α-AuO<sub>2</sub>F<sub>6</sub>, at 1 GPa; vdW-DF-C09; average volume per atom: 11.6 Å³ per atom [expt.: AuO2F6 (P-1) at ambient pressure: volume = 13.27 Å³/atom (diffraction)]
tetragonal K<sub>2</sub>SCl<sub>4</sub>IBr (I4, no. 79); r2SCAN+D3(BJ)-ATM+SOC; average volume per atom: 28.5 Å³ per atom
V3Ta2MoC6 (P4mm); SevenNet-0 (machine-learned potential); average volume per atom: 10.1 Å³ per atom
Sr2CuZnO4 (P4/mmm); HSE; average volume per atom: 16.1 Å³ per atom
tetragonal CuAg<sub>2</sub>Mg (I4/mmm, no. 139), -2.4% biaxial strain in the (110) plane; DFT-LDA; average volume per atom: 14.7 Å³ per atom
hexagonal MoZnN<sub>2</sub> (P6<sub>3</sub>mc, no. 186), +1% biaxial strain in the (10-10) plane; HSE; average volume per atom: 10.5 Å³ per atom
orthorhombic Cd<sub>2</sub>BaSb<sub>2</sub> (Fmmm, no. 69); r²SCAN; average volume per atom: 31.2 Å³ per atom
tetragonal CuNi<sub>3</sub>Co<sub>2</sub> (P4/mmm, no. 123); r2SCAN+rVV10; average volume per atom: 10.6 Å³ per atom
trigonal Ge<sub>5</sub>C (P3m1, no. 156); r2SCAN+rVV10; average volume per atom: 19.2 Å³ per atom
TiAuIn2 (P4/mmm); BLYP; average volume per atom: 20.9 Å³ per atom
tetragonal RhZrHf<sub>2</sub> (P4/mmm, no. 123), +0.8% uniaxial strain along [110]; GGA-PBEsol; average volume per atom: 19.2 Å³ per atom
ZnCd3S2Se2 (Cm); r²SCAN; average volume per atom: 25.5 Å³ per atom
rhombohedral TaTlF<sub>6</sub> (R-3m, no. 166); SevenNet-l3i5 (machine-learned potential); average volume per atom: 18.9 Å³ per atom
triclinic Au<sub>2</sub>Ag<sub>2</sub>Br<sub>3</sub>Cl<sub>5</sub> (P1, no. 1); SevenNet-0+D3(BJ) (machine-learned potential); average volume per atom: 25.2 Å³ per atom
monoclinic NbTaC (Cm, no. 8); r²SCAN; average volume per atom: 13.9 Å³ per atom
monoclinic GaFe<sub>5</sub> (C2/m, no. 12), +0.8% uniaxial strain along [010]; GGA-PBEsol; average volume per atom: 11.4 Å³ per atom
hexagonal Zn<sub>5</sub>Y (P6/mmm, no. 191); HSE; average volume per atom: 17.2 Å³ per atom [expt.: volume = 17.00 Å³/atom (diffraction)]
Ga4NPAs2 (P-4m2); SCAN; average volume per atom: 18.8 Å³ per atom
trigonal HgCd<sub>5</sub>Se<sub>4</sub>Te<sub>2</sub> (P3m1, no. 156); Stillinger-Weber (force field); average volume per atom: 29.8 Å³ per atom
tetragonal MgSr<sub>2</sub>BN<sub>3</sub> (P4/mmm, no. 123); GGA-PBEsol; average volume per atom: 15.6 Å³ per atom
VW2NbSi4 (Pmm2); r²SCAN; average volume per atom: 14.7 Å³ per atom
orthorhombic IrCoGe<sub>2</sub> (Pmn2<sub>1</sub>, no. 31); HSE (remark: doubtful: it relaxed to a cell whose proportions differ from the given one's by over 8%); average volume per atom: 14.0 Å³ per atom
orthorhombic Mo<sub>2</sub>ReNbSe<sub>8</sub> (Pmm2, no. 25), -1.5% biaxial strain in the (010) plane; r2SCAN+rVV10; average volume per atom: 20.1 Å³ per atom
Ti2VC2Si (P63mc); r²SCAN; average volume per atom: 11.4 Å³ per atom